| compound | space group | case | theory | remark | volume per atom [A^3/atom] | expt. |
|---|---|---|---|---|---|---|
| GeBiSbTe4 | R-3m | at 8 gigapascals | LDA | - | 26.8 | - |
| titanium diselenide | P63/mmc | - | rVV10 | - | 22.9 | TiSe2 (P-3m1): volume = 21.80 Å³/atom (diffraction) |
| LiPdGa2 | Fm-3m | - | r²SCAN | - | 14.3 | volume = 13.87 Å³/atom (diffraction) |
| VTa2NbN4 | P3m1 | - | LDA | - | 12.0 | - |
| Pt | Fm-3m | - | GFN1-xTB (tight binding) | - | 17.3 | volume = 15.08 Å³/atom (diffraction) |
| InGaAlSb3 | Cm | - | r²SCAN | - | 31.0 | - |
| In3Ga2As5 | R3m | +1.6% biaxial strain in the (11-20) plane | LDA | - | 26.0 | - |
| In3PAs2 | Imm2 | - | PBEsol+D3(BJ) | - | 26.9 | - |
| zinc blende cadmium telluride | F-43m | - | WC | - | 33.9 | volume = 34.01 Å³/atom (diffraction) |
| Fe6GaBi | P-6m2 | spins alternating (0001) planes | PBE | - | 13.5 | - |
| Ag6AsPS6 | R3 | +1.2% uniaxial deformation along [0001] | r²SCAN | - | 21.5 | - |
| CoNi3Si2 | P21/m | under biaxial strain of +1.2% in the (001) plane | LDA | - | 10.4 | - |
| Fe2OTe | R-3m | - | PBEsol | not the ground state | 13.8 | - |
| Ca2AuScO4 | P4/mmm | - | MACE-MPA-0 (machine-learned potential) | - | 14.1 | - |
| AgAu2Sn | Pmm2 | - | r²SCAN | - | 18.9 | - |
| SnCdZnO3 | Imm2 | - | MACE-MPA-0 (machine-learned potential) | - | 16.0 | - |
| h-BN | P63/mmc | - | LDA | - | 8.5 | volume = 9.04 Å³/atom (diffraction) |
| LiO8 | C2/m | - | rev-vdW-DF2 | - | 10.4 | - |
| Ga2InSbAs2 | P3m1 | - | vdW-DF-C09 | - | 27.3 | - |
| CoNi3Ge2Si2 | Pm | under biaxial strain of +1.5% in the (001) plane | PBEsol | - | 12.5 | - |
| Ga2AlP3 | Cmc21 | Cmc21 configuration, 56% heteroatomic pairs | PBEsol | - | 20.2 | - |
| Sc2GaAlO6 | R3 | -3% biaxial strain in the (0001) plane | MACE-MPA-0 (machine-learned potential) | - | 10.2 | - |
| Ca2AuN | Fm-3m | - | LAK | - | 19.5 | Ca2AuN (Cmcm): volume = 19.89 Å³/atom (diffraction) |
| ordered Ga0.875Al0.125Sb | Pmm2 | under biaxial strain of -2.4% in the (001) plane | LDA | - | 27.1 | - |
| Ni3IrGe2Si2 | I4mm | -3% uniaxial strain along [110] | CHGNet 0.3.0 (machine-learned potential) | - | 13.1 | - |
| CuTiO2 | R-3m | under biaxial strain of +3% in the (0001) plane | PET-OMat-S (machine-learned potential) | - | 12.0 | - |
| YCo3B2 | P6/mmm | +3% biaxial strain in the (0001) plane | PET-OMat-S (machine-learned potential) | - | 11.1 | unstrained YCo3B2 (P6/mmm): volume = 11.01 Å³/atom (diffraction) |
| trigonal Te | P3221 | - | PBEsol | - | 31.7 | volume = 34.00 Å³/atom (diffraction) |
| Fe3NiSb3As5 | Pm | - | PBE | - | 17.5 | - |
| gadolinium scandate | P3m1 | - | PBEsol | - | 12.4 | GdScO3 (Pnma): volume = 12.47 Å³/atom (diffraction) |
| Gd2Zn2SiO7 | P-421m | - | PBE+U | - | 13.3 | - |
| ordered Sc0.5Ga0.25Al0.25N | P3m1 | under biaxial strain of -1% in the (0001) plane | PBEsol | - | 12.4 | - |